Simulation summary

[HSE06 hybrid DFT] CdHg2S5Zn2 [C2221, #20], on the lattice of MgHg2Zn2S5: computed band gap = 1.56 eV
[HSE06 hybrid DFT] C4FeO4 [Ibam, #72], +1% uniaxial strain along [100]: computed band gap = 3.07 eV
[HSE06 hybrid DFT] La2CoN3 [Immm]: computed band gap = 0.00 eV
[DFT (PBEsol)] ClCsO4 [P42/nmc, #137]: computed band gap = 5.66 eV
[PBEsol+D3(BJ)] Ag4Ba3CaF4Se2Te2 [I4mm, #107]: computed band gap = 1.07 eV
[DFT (PBEsol)] Be3S5Se2Zn4 [R3m, #160], +4.5% shear strain between [1-100] and [0001]: computed band gap = 2.57 eV
[SCAN+rVV10] Ag2YAsO4 [P2/m] (remark: doubtful: the gap is so narrow that the bands may be crossed or inverted): computed band gap = 0.02 eV
[HSE06 hybrid DFT] wurtzite-derived beta-copper gallium oxide, -0.8% biaxial strain in the (010) plane: computed band gap = 1.00 eV [measured: unstrained CuGaO2 (Pna21): band gap 1.47 eV (powder, diffuse reflectance absorption edge)]
[r2SCAN meta-GGA] Ba3HfMn2O9 [P3m1]: computed band gap = 1.74 eV
[HSE06 hybrid DFT] cobalt digermanide [P42/mnm, #136], +3% biaxial strain in the (001) plane: computed band gap = 0.00 eV [measured: unstrained CoGe2 (phase not stated): band gap 0 eV (metallic, no gap)]
[BEEF-vdW] GaInS3 [R3m, #160]: computed band gap = 0.56 eV [measured: GaInS3 (P61): band gap 2.73 eV (imaging spectroscopic ellipsometry)]
[HSE06 hybrid DFT] NbVB6 [Cm]: computed band gap = 0.00 eV
[HSE06 hybrid DFT] CoFe5Rh2 [I4/mmm, #139]: computed band gap = 0.00 eV
[HSE06 hybrid DFT] Co8Fe [I4/mmm, #139], -2% uniaxial strain along [110]: computed band gap = 0.00 eV
[HSEsol] C2GeSi3 [Cmc21, #36], +1% uniaxial strain along [100], other dimensions held: computed band gap = 1.68 eV
[rev-vdW-DF2] Zr3Te2 [I4/mmm], -3% biaxial strain in the (001) plane: computed band gap = 0.00 eV
[HSE06 hybrid DFT] antiperovskite HLi3Se, +1% biaxial strain in the (111) plane, other dimensions held: computed band gap = 4.42 eV
[N12-SX] N2Se2Sr5 [C2/m, #12], at 8 GPa: computed band gap = 1.78 eV
[sX-LDA] SrZrPI [R3m]: computed band gap = 0.00 eV
[HSE06+D3] CH6F6N3As [R-3m], on the lattice of CH6F6N3P: computed band gap = 5.16 eV
[PBE0] SiP2O6F2 [P-3], -0.75% biaxial strain in the (0001) plane: computed band gap = 9.37 eV
[DFT-LDA] FeTaTe3 [P21/m, #11], no spin: computed band gap = 0.00 eV
[HSE06+D3(BJ)] C10H4Br2N4S4 [P21/c, #14], at 1 GPa: computed band gap = 1.93 eV
[HSE06 hybrid DFT] InS2Sc [P63/mmc, #194]: computed band gap = 0.94 eV